* RaVOF4 (Fdd2): r²SCAN+U V_zz(Ra) 10.2 ×10²¹ V/m², electric field gradient asymmetry η at the radium nucleus 0.28, V_zz(V) 5.86 ×10²¹ V/m², electric field gradient asymmetry η at the vanadium nucleus 0.49, absolute value of eQV_zz/h at the vanadium nucleus 7.36 MHz, highest zero-field quadrupole resonance frequency of the V nuclei 1.54 MHz
* YbMo6Se8 (R-3): r²SCAN density of states at the Fermi level 0.86 per eV per atom
* Cu2Mo3Se4 (No. 2): r²SCAN L* value 72, a* value -2, CIELAB b* (+ yellow, − blue) -1, C* value in CIELAB color space 2
* URh2Ge2 (No. 129): r²SCAN U-6d N(E_F) per eV per U atom 0.58, U-5f N(E_F) per eV per U atom 1.28, Rh-4d N(E_F) per eV per Rh atom 0.39, Ge-4s N(E_F) per eV per Ge atom 0.035, Ge-4p N(E_F) per eV per Ge atom 0.27
* FePO4 (No. 7): HSE06 max abs(m) in Fe atomic spheres 3.89 μB, max abs(m) in O atomic spheres 0.11 μB; vs experiment: FePO4 (Pnma): ordered moment = 4.15 μB (for Fe, at 2 K, by neutron diffraction, on a powder)
* LaTi2Ir2 (No. 139): r²SCAN real part of the relative permittivity at 633 nm 0.03, imaginary part of the dielectric constant at a wavelength of 633 nm 21
* ZrTi3In2N2 (P3m1): r²SCAN average Bader charge of Zr 1.29 e, average Bader charge of Ti 1.44 e, average Bader charge of In -0.86 e, average Bader charge of N -1.95 e
* V2O2(CN2) (P-3m1): r²SCAN volume per atom 10.2 Å³/atom